DFT results

Calculations on Ba2LaNbO6 (C2/m, #12) with DFT-PBEsol yield a volume per atom of 15.8 Å^3/atom. In experiments on it, the volume is 15.61 Å³/atom (300 K, diffraction).